Computed values

Y₂CF₂ (space group P3̄m1) by DFT-HSE06 → calculated smallest direct gap 2.166 eV
LaZr₂NbO₈ (lanthanum zirconium niobium oxide) (space group I4̄) by DFT-PBEsol → calculated smallest direct gap 3.650 eV
Ba₄N₂HI (space group R3̄m) by DFT-PBEsol → calculated smallest direct gap 1.077 eV
Mg₃HgTe₄ (magnesium mercury telluride) (space group P4̄3m), at 2 GPa by B1WC → calculated smallest direct gap 2.133 eV
HfPbO₄ (hafnium lead oxide) (space group Pmmm) by DFT-HSE06 → calculated smallest direct gap 1.745 eV
RaSrMgMoO₆ (space group F4̄3m) by DFT-HSE06 → calculated smallest direct gap 3.608 eV, shear modulus (Hill average) 77.50 GPa, Young's modulus (Hill average) 194.8 GPa, elastic constant C11 214.4 GPa, elastic constant C12 93.40 GPa, elastic constant C44 91.46 GPa
RbNaPtF₆ (rubidium sodium platinum fluoride) (space group P312) by DFT-HSE06 → calculated smallest direct gap 5.198 eV
CuCdInS₃ (copper cadmium indium sulfide) (space group Cm) by TASK → calculated smallest direct gap 0.841 eV
ScIn₂AlN₄ (scandium indium aluminum nitride) (space group Cmmm) by DFT-HSE06 → calculated smallest direct gap 2.141 eV
HgI2 (space group Cmc21), at 2 GPa by DFT (LDA) → calculated smallest direct gap 1.588 eV; vs measured: HgI2 (P42/nmc) at ambient pressure: band gap = 2.15 eV (298 K, direct)
beta-divanadium pentoxide by HSE06+D3(BJ) → calculated smallest direct gap 3.343 eV; vs measured: V2O5 (Pmmn): smallest direct gap = 2.3 eV (powder, diffuse reflectance)
GeSiC₂ (space group R3m), at 15 GPa by DFT-HSE06 → calculated smallest direct gap 2.914 eV
InAl₃SbAs₃ (space group Pm), on the lattice of InGa3SbAs3 by DFT-HSE06 → calculated smallest direct gap 1.375 eV
KSbF₆ (potassium antimony hexafluoride) (space group Fm3̄m) by PBEsol+D3(BJ) → calculated smallest direct gap 5.560 eV
MgHgSe₂ (magnesium mercury selenide) (space group P3m1) by SOGGA11 → calculated smallest direct gap 0.895 eV
Al2SSe2 (space group Imm2), on the lattice of Ga2SSe2 by DFT-HSE06 → calculated smallest direct gap 3.321 eV